Computed values

Within r²SCAN, tungsten disilicide in Fm-3m (remark: doubtful: it includes the strain energy of another functional's geometry) is found to have a total-energy difference E − E_P6222 of 822.8 meV per atom.
Within PET-OMat-S (machine-learned potential), Li2Mn3GaO8 in R-3m is found to have an average volume per atom of 10.3 Å³ per atom.
Within PBE, TaW2Fe9 in R-3m is found to have an a-axis length of 5.142 Å and a unit-cell edge length c of 18.77 Å.
Within HSE06@PBE, ordered GeS0.25Se0.75 in P21 (+2.4% uniaxial strain along [010]) is found to have a computed band gap Eg of 1.42 eV. Experimentally, GeS0.25Se0.75 (alloy, Pnma) has a band gap of 1.27 eV (nanostructure, diffuse reflectance).
TaVSe5 in Pm was studied in optB88-vdW (remark: doubtful: the gap is so narrow that the bands may be inverted), where its me* equals 1.40 m_e.
Within PBE, In2GaAl3N6 in P31m (-2.4% uniaxial strain along [0001]) is found to have an average volume per atom of 12.4 Å³ per atom.
Within PBE, PdNi in Pm-3m is found to have an electronic density of states near the Fermi level (within about 0.2 eV) of 1.423 states/eV per atom, a mean Fermi speed of 3.022 10⁵ m/s, a spin polarization near EF of -63.25 %, a maximum local spin moment of 0.797 Bohr magnetons and a total-energy difference E − E_R-3m of 14.22 meV per atom.
Within MACE-MPA-0 (machine-learned potential), ordered Ga0.75Al0.25As in Amm2 (+4.5% shear strain between [100] and [010]) is found to have a lowest zone-center optical phonon frequency (negative if imaginary) of 59.26 cm-1.
AlGaN2 in R3m was studied in PBE (remark: without LO-TO splitting), where its highest phonon wavenumber at q = 0 (without LO–TO splitting) equals 691 cm-1.
TaWAs2 in Pmm2 (-3.6% biaxial strain in the (100) plane, other dimensions held) was studied in r²SCAN (remark: without LO-TO splitting), where its highest phonon wavenumber at q = 0 (without LO–TO splitting) equals 304 cm-1.
iron monoaluminide in Pm-3m (+1.2% biaxial strain in the (001) plane) was studied in LDA, where its computed band gap Eg equals 0.00 eV. Measurements on unstrained FeAl (Pm-3m) find a band gap of 0 eV (metallic, no gap).
In3Al2P5 in R3m (+2.4% biaxial strain in the (0001) plane) was studied in PBE, where its hole conductivity effective mass (directional harmonic mean) equals 0.198 m_e, its energy difference ΔE with respect to the unstrained lattice equals 12.03 meV per atom and its mean in-plane normal stress in the tension-positive convention equals 3.235 GPa.